First-principles data

tetragonal TiLi (#129) was studied in DFT (PBEsol), where its calculated energy band gap equals 0.00 eV.
Within PET-OMat-S (machine-learned potential), monoclinic Ni3PdGeSi3 (#6) is found to have a VRH shear modulus G of 55.24 GPa, a polycrystalline Young's modulus (Hill) of 147.4 GPa, a largest normal-mode wavenumber at the simulation cell's Brillouin-zone center of 379.8 cm-1 and an enthalpy of mixing ΔH_mix from the Pm end members Ni4GeSi3 and Pd4GeSi3 of 22.26 meV/atom.
Within r2SCAN meta-GGA, tetragonal ordered BiGa0.5Al0.5Sb2 (#121) is found to have a DOS near EF (about ±0.4 eV) of 0.314 states/eV per atom.
Within DFT-LDA, a (001) film of MgO (about 8 Å thick) is found to have an electron affinity of 1.79 eV.
Within HSE06 hybrid DFT, sulvanite Cu3NbSe4 (#215) is found to have a calculated energy band gap of 2.27 eV. As measured, it has an optical gap of 2.17 eV (from a Tauc plot for direct transitions, at an unstated temperature, by diffuse reflectance, on a powder).
The (0 0 1) surface of orthorhombic Au2AgSn (#63) (4.9 Å film) was studied in DFT-LDA (remark: doubtful: it includes the strain energy of another functional's geometry), where its specific surface energy equals 1.00 J m-2.
The (1 0 0) surface of orthorhombic ordered Ga0.8Al0.2P (#44) (5.8 Å film) was studied in DFT (PBEsol), where its electron affinity equals 5.08 eV.
The (11-20) surface of trigonal Cd2AsCl (#156) (8.9 Å film) was studied in DFT (PBEsol), where its IP equals 5.19 eV.
Within DFT (PBEsol), the neutral V_Ge defect (site 2 of 5) in monoclinic ordered Si0.5Ge2.5N4 (#6) (28-atom cell) (remark: doubtful: the moment doesn't fit the electron count, so bands are partly filled on this k-mesh) is found to have a calculated largest gap near EF of 1.719 eV and a calculated HOMO-LUMO energy gap ΔEHL of 0.000 eV.
Within DFT (PBE), the Zn_Al defect (5-fold site) in rhombohedral Al2O3 (#160) (1 in 14) is found to have a length of lattice vector a of 3.050 angstrom, a cell length c of 17.66 angstrom, a ⟨dNN⟩ (dopant site, 5-fold coordination) of 1.967 angstrom and a relative change in volume per atom of 1.961 %.
Ba substituting for Na in NaFeO2 (C2/m) (1 in 8) was studied in r2SCAN meta-GGA (remark: doubtful: the moment doesn't fit the electron count, so bands are partly filled on this k-mesh), where its total spin moment per cell equals 0.651 Bohr magnetons and its highest spin moment of any atom equals 4.059 Bohr magnetons.
Within DFT (PBE), the P_C defect (4-fold site) in orthorhombic SnSi2C3 (#44) (1 in 15) is found to have a length of lattice vector a of 3.261 angstrom, a lattice parameter b of 9.949 angstrom, a cell length c of 4.667 angstrom, a ⟨dNN⟩ (dopant site, 2-fold coordination) of 2.190 angstrom and a relative change in volume per atom of 3.521 %.